Simulation summary

We ran BLYP on red bronze Mo3KO9 (remark: it relaxed far from the starting structure) and found that its formation energy is -2.16 eV per atom.
When ZnLi2Ge (No. 216) is calculated with PBEsol, the formation energy is -0.34 eV per atom.
We ran rev-vdW-DF2 on InHg7S6Cl5 (No. 2) and found that its formation energy is -0.51 eV per atom.
When H4B2O4 (No. 14) is calculated with r2SCAN+D4, the formation energy is -1.43 eV per atom. Experiment gives H4B2O4 (phase not stated) a formation enthalpy of -1410 kJ/mol (single crystal, 298.15 K, solution reaction calorimetry).
When LiIO3 (No. 173) is calculated with BLYP, the formation energy is -0.91 eV per atom. Measurements on it find a formation enthalpy of -503 kJ/mol (298 K).
We ran PBEsol on SeCl4 (C2/c) and found that its formation energy is -0.44 eV per atom. When SeCl4 (C2/c) is measured, the formation enthalpy is -183.3 kJ/mol (298 K).
When Sb2O5 (No. 15) is calculated with vdW-DF-cx, the formation energy is -1.31 eV per atom. Measurements on it find a formation enthalpy of -971.9 kJ/mol (298 K).
We ran revPBE on BaCuB2O5 (C2) and found that its formation energy is -2.09 eV per atom.
When D019 Mn3Ge is calculated with r2SCAN0, the formation energy is -0.06 eV per atom.
When antimonselite (Sb2Se3) is calculated with revPBE (remark: it relaxed far from the starting structure), the formation energy is -0.24 eV per atom. As measured, it has a formation enthalpy of -128 kJ/mol (at 298.15 K, by direct synthesis calorimetry).
We ran revTPSS on FeSi2 (No. 64) and found that its formation energy is -0.53 eV per atom. As measured, it has a formation enthalpy of -81.2 kJ/mol, or -0.281 eV/atom (298 K).
We ran rVV10 on Heusler SnNiCu2 and found that its formation energy is 0.08 eV per atom. In experiments on SnNiCu2 (alloy, Fm-3m), the formation enthalpy is -56.39 kJ/mol (298 K, tin solution drop calorimetry).
When Sn4As3 (No. 166) is calculated with OFR2, the formation energy is -0.09 eV per atom.
When CaCl2-type CaBr2 (Pnnm) is calculated with PBEsol, the formation energy is -2.03 eV per atom. When it is measured, the formation enthalpy is -682.8 kJ/mol.
When CdGdCsSe3 (No. 63) is calculated with r2SCAN+D4, the formation energy is -1.59 eV per atom.
We ran r2SCAN+D3 on WAg2O4 (No. 34) and found that its formation energy is -1.40 eV per atom. Measurements on WAg2O4 (phase not stated) find a formation enthalpy of -965.71 kJ/mol.
When perovskite ScNdO3 is calculated with HSEsol, the formation energy is -3.73 eV per atom.
When InTi2C MAX phase is calculated with SCAN, the formation energy is -0.81 eV per atom.
When AuCl3 (No. 14) is calculated with LDA, the formation energy is -0.46 eV per atom. Experiment gives AuCl3 (P21/c) a formation enthalpy of -117.6 kJ/mol (298.15 K).
When Ca5B3O9F (No. 8) is calculated with r2SCAN, the formation energy is -3.24 eV per atom.
We ran optB88-vdW on Rb3Sb2Br9 (No. 164) and found that its formation energy is -1.19 eV per atom.
When rock-salt BaSe (Fm-3m) is calculated with r2SCANh, the formation energy is -2.44 eV per atom. In the lab, BaSe (Fm-3m) shows a formation enthalpy of -89 kcal/mol, or -1.93 eV/atom (298.15 K).
We ran RPA on rock-salt MnO (No. 225) (r2SCAN+U relaxed structure) (remark: from α-Mn and O₂ molecules) and found that its formation energy is -1.98 eV per atom. As measured, MnO (Fm-3m) has a formation enthalpy of -385.2 kJ/mol (powder, tabulated thermochemical value).
When pyrite-type OsTe2 is calculated with r2SCAN, the formation energy is -0.10 eV per atom.
We ran r2SCAN+D4 on fersmite (Nb2CaO6) and found that its formation energy is -3.17 eV per atom. Measurements on it find a formation enthalpy of -3.068 eV/atom (powder, 298.15 K).
When LiNO3 (No. 167) is calculated with vdW-DF-cx, the formation energy is -1.07 eV per atom. In experiments on it, the formation enthalpy is -482.3 kJ/mol (trigonal, 298 K).
We ran PBE0 on ZrIrSn (P-62c) and found that its formation energy is -0.96 eV per atom.
We ran vdW-DF3-opt2 on hexagonal Mn5Si3 (No. 193) and found that its formation energy is -0.35 eV per atom. In the lab, Mn5Si3 (P63/mcm) shows a formation enthalpy of -48 kcal/mol (D88, 298 K).
We ran r2SCAN+D3 on ScGdS3 (No. 62) and found that its formation energy is -2.33 eV per atom.
When M'-TaYO4 is calculated with PBE0, the formation energy is -3.42 eV per atom. When it is measured, the formation enthalpy is -2067 kJ/mol (M' monoclinic, powder, 298 K, oxide melt solution calorimetry with literature oxide enthalpies).
When MnPb2O4 (No. 114) is calculated with PBE+D3, the formation energy is -1.43 eV per atom.
When TaCl3 (No. 12) is calculated with revPBE+D3, the formation energy is -1.26 eV per atom. When TaCl3 (phase not stated) is measured, the formation enthalpy is -581.6 kJ/mol (298 K).